First-principles data

Calculations on LaCdIn5 in P4/mmm with BEEF-vdW yield a heat of formation of -0.22 eV/atom.

With PET-OMAD-S (machine-learned potential), we obtain for monoclinic Ag1 Cd2 Cu3 S8 Si2 in C2, No. 5 a minimum optical phonon frequency ω_min at the Γ point (imaginary modes negative) of 42.93 cm-1.

Calculations on Ru2Ir9Co in P4/mmm (+0.5% biaxial strain in the (100) plane) with PBEsol yield a volume per atom of 13.7 Å³ per atom.

Calculations on orthorhombic Be1 Mg2 Se1 Te2 in Imm2, No. 44 (ε_biax = +1.2% in the (010) plane) with PBEsol yield a median of the optical transition energies of 5.061 eV, a ΔE vs. the undeformed cell of 1.791 meV atom⁻¹ and an average in-plane normal stress (+ tensile, − compressive) of 0.911 GPa.

With TASK, we obtain for CuIn3P2Te2 in P-4m2 a hole effective mass (harmonic mean over directions) of 0.231 m₀.

Calculations on orthorhombic Ag1 Au1 Br2 Cu1 I2 in Aem2, No. 39 with r2SCAN-L (remark: doubtful: it includes the strain energy of another functional's geometry) yield a heat of formation of -0.32 eV/atom.

With r2SCAN, we obtain for NbCo2Sn in Fm-3m a volume per atom of 14.6 Å³ per atom. When it is measured, the volume is 14.56 Å³/atom (diffraction).

Calculations on rhombohedral Al2 B1 Ga2 P5 in R3m, No. 160 with r2SCAN0 yield a computed minimum direct energy gap of 2.581 eV.

With r2SCAN, we obtain for orthorhombic Be1 Cu2 Ge1 S4 in Ama2, No. 40 a heat of formation of -0.60 eV/atom.

Calculations on tetragonal Pd1 Pt5 Ta4 in P4/mmm, No. 123 (uniaxial [100] strain of +3%) with r2SCAN yield a density of electronic states g(E) within roughly 0.2 eV on either side of the Fermi level of 0.662 states/eV per atom and a longitudinal stress in uniaxial tension (+) or compression (−) of 7.449 GPa.

Calculations on tetragonal Ga2 Rh1 in P4/mmm, No. 123 with PBEsol yield a minimum optical phonon frequency ω_min at the Γ point (imaginary modes negative) of 111.0 cm-1.

With PET-OMat-S (machine-learned potential), we obtain for tetragonal Ge1 Pd4 Pt4 Si3 in I4mm, No. 107 a heat of formation of -0.59 eV/atom.